Calculated properties

## monoclinic LaSbS₂Br₂ (P2₁/c, no. 14), geometry from r2SCAN plus rVV10 nonlocal correlation
G₀W₀@HSE06 results
computed band gap: 3.60 eV

## α-BiBO
optB88-vdW results
lattice constant a: 7.228 Å
lattice constant b: 4.922 Å
lattice constant c: 6.553 Å
cell angle β: 104.88 degrees
measured: a = 7.116, b = 4.993, c = 6.508 Å (monoclinic, crystal structure from earlier work, on the paper's own axes)

## Ba3V2O8 (R-3m)
optB86b-vdW results
lattice constant a: 5.765 Å
lattice constant c: 21.321 Å
measured: a = 5.791, c = 21.321 Å (diffraction)

## cubic CsPbCl3 (Pm-3m)
vdW-DF2 results
bulk modulus: 22 GPa
measured: bulk modulus = 20.5 GPa (cubic perovskite, 323 K, adiabatic, from single-crystal constants, pulse ultrasonic elastic constants)

## melilite-type strontium magnesium disilicate
vdW-DF-cx results
formation energy: -3.10 eV/atom
measured: formation enthalpy = -921.74 kcal/mol (298 K)

## orthoferrite SmFeO3 (Pnma)
HSE06 results
formation energy: -2.73 eV/atom
measured: formation enthalpy = -1367 kJ/mol (compiled experimental thermochemistry)

## CsGeB3O7 (Pna21)
revPBE+D3 results
volume: 14.1 Å³/atom
measured: volume = 13.69 Å³/atom (293 K, diffraction)

## Ta4AlC3 (P63/mmc)
AM05 results
remark: the same as without the splitting, since it is a metal in AM05
highest phonon at Γ with LO-TO splitting: 729 cm⁻¹

## monazite samarium orthophosphate
PBE+D3 results
formation energy: -3.05 eV/atom
measured: formation enthalpy = -1966 kJ/mol (monazite, powder, 298.15 K, high temperature drop solution calorimetry)

## zinc-blende boron antimonide
revPBE results
volume: 18.6 Å³/atom

## perovskite NaOsO₃
RPBE results
isotropic shear modulus: 87.3 GPa
isotropic Young's modulus: 218 GPa
isotropic Poisson's ratio: 0.249
elastic constant C11: 254 GPa
elastic constant C12: 67.6 GPa
elastic constant C13: 122 GPa

## CsGeI3 (R3m)
HSE06+D3 results
lattice constant a: 8.235 Å
lattice constant c: 10.340 Å
measured: a = 8.358, c = 10.61 Å (293 K, diffraction)

## face-centered cubic palladium
PBE results
isotropic shear modulus: 41.7 GPa
isotropic Young's modulus: 116 GPa
isotropic Poisson's ratio: 0.386
elastic constant C11: 201 GPa
elastic constant C12: 153 GPa
elastic constant C13: 153 GPa
measured: shear modulus = 44 GPa (ultrasonic pulse-echo overlap), Young's modulus = 123 GPa (polycrystal, 293 K), Poisson's ratio = 0.39 (fcc, 298 K, annealed), C11 = 222.13 GPa (single crystal, 293 K, ultrasonic), C12 = 176.04 GPa (single crystal, 300 K)

## Ca2Fe2O5 (Pnma)
rev-vdW-DF2 results
elastic constant C33: 197 GPa
elastic constant C44: 59.8 GPa
elastic constant C66: 57.0 GPa

## hexagonal Ce₃Ga₃Ge₂O₁₀S₃ (P6̄2c, no. 190)
PBE results
formation energy: -2.07 eV/atom

## monoclinic tin niobate (C2/c, no. 15)
PBEsol results
lattice constant a: 17.114 Å
lattice constant b: 4.870 Å
lattice constant c: 5.566 Å
cell angle β: 91.52 degrees
measured: SnNb2O6 (C2/c): a = 17.12 Å (film, 20 nm, X-ray diffraction, on the paper's own axes)

## cubic Laves phase TaCo₂
HSEsol results
volume: 13.1 Å³/atom
measured: volume = 12.59 Å³/atom (diffraction)

## B19 TiPd (Pmma)
HSEsol results
formation energy: -0.60 eV/atom

## rock-salt RbF (Fm-3m), on the r2SCAN structure
G₀W₀@HSE06 results
computed least direct gap: 10.52 eV
measured: band gap = 10.3 eV (rock salt, mostly low-temperature values)

## KNb3O8 (Cmcm)
revPBE results
lattice constant a: 3.829 Å
lattice constant b: 22.081 Å
lattice constant c: 9.192 Å
measured: a = 3.799, b = 21.16, c = 8.903 Å (diffraction, on the paper's own axes)

## α-sodium molybdate
vdW-DF3-opt2 results
formation energy: -2.21 eV/atom
measured: formation enthalpy = -1468.1 kJ/mol (298 K)

## orthorhombic lanthanum orthoferrite (Pnma, no. 62)
r²SCAN+U results
lattice constant a: 5.588 Å
lattice constant b: 7.869 Å
lattice constant c: 5.557 Å
measured: a = 5.556, b = 5.565, c = 7.862 Å (orthorhombic perovskite, powder, 300 K, Pbnm setting, on the paper's own axes)

## cubic lithium hydride (Fm3̄m, no. 225)
PBE results
lattice constant a: 4.007 Å
measured: a = 4.08 Å (NaCl type, 298 K)

## perovskite RbMnF3 (Pm-3m), on the r2SCAN+U structure
r²SCAN+U with independent particles and G0W0's gap, at long wavelengths results
refractive index: 1.48
birefringence: 0.000
measured: refractive index = 1.459

## Fe4O5 (Cmcm)
r²SCAN+U results
bulk modulus: 189 GPa
measured: bulk modulus = 190 GPa (single-crystal and powder X-ray diffraction in neon)

## ferroelectric LN (R3c, no. 161)
HSEsol results
isotropic shear modulus: 73.6 GPa
isotropic Young's modulus: 184 GPa
isotropic Poisson's ratio: 0.251
elastic constant C11: 219 GPa
elastic constant C12: 63.1 GPa
elastic constant C13: 74.0 GPa
measured: shear modulus = 68 GPa, Young's modulus = 170 GPa, Poisson's ratio = 0.25, C11 = 196.4 GPa (single crystal, constant electric field, ultrasonic velocity), C12 = 53 GPa (single crystal), C13 = 75 GPa (trigonal, single crystal, 293 K, ultrasonic)

## MnP-type NiSi (Pnma)
r²SCAN+D3 results
bulk modulus: 186 GPa
measured: bulk modulus = 165 GPa (powder, 300 K, synchrotron X-ray diffraction in a diamond anvil cell)

## α-calcium fluoride
BEEF-vdW, with its ensemble's spread results
formation energy: -4.08 eV/atom
measured: formation enthalpy = -1214 kJ/mol (fluorite, 298 K)

## NaInO2 (R-3m)
PBE0 results
formation energy: -1.70 eV/atom

## tetragonal titanium beryllide
rVV10 results
formation energy: -0.14 eV/atom

## hexagonal Mo₅Ge₃ (P6₃/mcm, no. 193)
rVV10 results
magnetic moment: 0.00 μB/atom

## monoclinic Ba₃V₄O₁₃ (C2/c, no. 15)
r2SCAN results
electronic permittivity: 3.32